First-principles data

ScNb4C4H in I4/m, #87 (spin-orbit: if heavy) was studied in anisotropic Eliashberg theory in r²SCAN, where its anisotropic Eliashberg Tc with the r2SCAN functional (incl. SOC correction, if any) equals 13.7 K.

SrCu10O6 in Aea2 was studied in r²SCAN+U, where its ΔHf equals -0.85 eV atom⁻¹.

Within strained cells' levels (r²SCAN, without spin-orbit coupling), LiBa6ScTe4S6 in P-3, #147 (temperature: 600, bands: hse06, carriers: electrons, doping: 19) is found to have an electron DP constant of 3.4 eV.

LiAlO2 in I41/amd was studied in r²SCAN, of the electrons alone, at long wavelengths, where its birefringence equals 0.011 and its index of refraction (n) equals 1.731. As measured, LiAlO2 (phase not stated) has a refractive index of 1.606 (at 589 nm, along c).

LiScRhH6 in F-43m, #216 (spin-orbit: if heavy) was studied in anisotropic Eliashberg theory in r²SCAN, where its anisotropic Eliashberg Tc with the r2SCAN functional (incl. SOC correction, if any) equals 2.2 K.

Within phonons alone in PBEsol, with the spins held in order, at 300 K, L12 Ni3Pt is found to have a phonon-limited electrical resistivity at 300 K of 3.70 μΩ·cm and a phonon-limited electron mean free path at 300 K of 34.2 nm.

Within Boltzmann equation in PET-OMat, on a structure that the potential relaxed and DFT didn't, Mg4MnO5 in I4/mmm, #139 (temperature: 300, grain: 20) is found to have a ratio of coherences' conductivity κC to total lattice thermal conductivity at 300 K (Boltzmann equation, machine-learned force field) of 4.85 %, a fractional four-phonon scattering rate Γ4/Γ_tot of heat-carrying phonons at 300 K from the Boltzmann transport equation (BTE) using an ML interatomic potential of 8.3 %, a MFP below which phonons contribute 50% of κ_lat at 300 K (ML potential, BTE) of 26.8 nm, a κph(300 K) along a from Boltzmann transport with a machine-learned force field of 17.49 W/(m K), a κph,b (300 K, MLIP + BTE) of 17.49 W/(m K) and a κL along c at 300 K (MLIP-BTE) of 11.92 W/(m K).

MgSi12C12 in P-6m2 was studied in r2SCAN, where its magnetic moment equals 0.00 μ_B/atom.

Within Boltzmann equation in PET-MAD, on a structure that the potential relaxed and DFT didn't, Cs2BaSnTe4 in P212121, #19 (temperature: 300) is found to have an avg. phonon linewidth/frequency (300 K, BTE, ML potential) of 11.23 %.

Within HSE06, KBeAlAsP in Imm2 is found to have a calculated direct band gap of 1.93 eV.

HfZr2N4 in R-3m, #166 was studied in r2SCAN, where its shear modulus equals 78 GPa and its modulus of elasticity in tension equals 210 GPa.

Within an optimally tuned hybrid with spin-orbit coupling, ordered In0.25Ga0.75N in Pmn21, #31 is found to have a calculated band gap of 2.47 eV. Measurements on In0.25Ga0.75N (alloy, P63mc) find a band gap of 2.55 eV (film, 105 nm, 295 K, optical transmission).

ordered PtTe0.25Se0.75 in P3m1, #156 was studied in vdW-DF3-opt2, where its cell volume per atom equals 21.0 Å³ per atom.

TiNF in Pmmn was studied in r²SCAN+rVV10, where its cell volume per atom equals 11.4 Å³ per atom.

K2Fe(SeO3)2 in R-3m, #166 was studied in r²SCAN+U, where its cell volume per atom equals 15.1 Å³ per atom.

Within r2SCAN, LuCoGe in P-62m, #189 is found to have a ΔHf of -0.62 eV atom⁻¹.